Calculated properties

Crystal  Symmetry  Case  Method  Result  experiment
Mg2Sn5ZnO8  P4mm  -  rev-vdW-DF2  lattice constant a 3.905 Å; lattice constant c 17.37 Å; density 5.240 g/cm³; mean distance to the nearest neighbour 2.137 Å  -
FeCoPd6  P4/mmm  (001) in-plane biaxial strain of -2.25%  GGA-PBEsol  lattice constant a 3.724 Å; lattice constant c 7.854 Å; density 11.49 g/cm³; mean distance to the nearest neighbour 2.633 Å; shortest distance from Co to its first shell of neighbours 2.633 Å; longest distance from Co to its first shell of neighbours 2.702 Å  -
La3LuSc2O9  P3m1  (0001) in-plane biaxial strain of -1%  HSE  lattice constant a 3.677 Å; lattice constant c 17.79 Å; density 6.581 g/cm³; mean distance to the nearest neighbour 2.249 Å; shortest distance from Sc to its first shell of neighbours 2.020 Å; longest distance from Sc to its first shell of neighbours 2.484 Å  -
Ti6Co5Ni  Immm  -  r²SCAN  lattice constant a 4.235 Å; lattice constant b 5.970 Å; lattice constant c 12.70 Å; density 6.624 g/cm³; mean distance to the nearest neighbour 2.585 Å  -
Hf5Fe  C2/m  uniaxial [001] strain of +1.5%  r²SCAN  lattice constant a 10.66 Å; lattice constant b 3.206 Å; lattice constant c 7.498 Å; density 13.12 g/cm³; mean distance to the nearest neighbour 2.761 Å; shortest distance from Fe to its first shell of neighbours 2.550 Å  -
β-Mg2V2O7  -  uniaxial [010] strain of -1%  HSE  lattice constant a 4.926 Å; lattice constant b 5.373 Å; lattice constant c 10.68 Å; density 3.282 g/cm³; mean distance to the nearest neighbour 1.743 Å; shortest distance from V to its first shell of neighbours 1.613 Å  Mg2V2O7 (P-1): a = 4.928, b = 5.416, c = 10.67 Å (powder X-ray diffraction, on the paper's own axes); unstrained Mg2V2O7 (triclinic, P-1): density = 3.26 g/cm³ (from X-ray cell)
AuAlTeSe  P4mm  at 8 GPa  r²SCAN  lattice constant a 3.855 Å; lattice constant c 11.04 Å; density 8.717 g/cm³; mean distance to the nearest neighbour 2.606 Å; shortest distance from Au to its first shell of neighbours 2.726 Å; longest distance from Au to its first shell of neighbours 2.987 Å  -
TiNbSi4  F222  -3.6% uniaxial strain along [010]  r²SCAN  lattice constant a 4.808 Å; lattice constant b 8.020 Å; lattice constant c 8.625 Å; density 5.055 g/cm³; mean distance to the nearest neighbour 2.535 Å; shortest distance from Nb to its first shell of neighbours 2.581 Å  -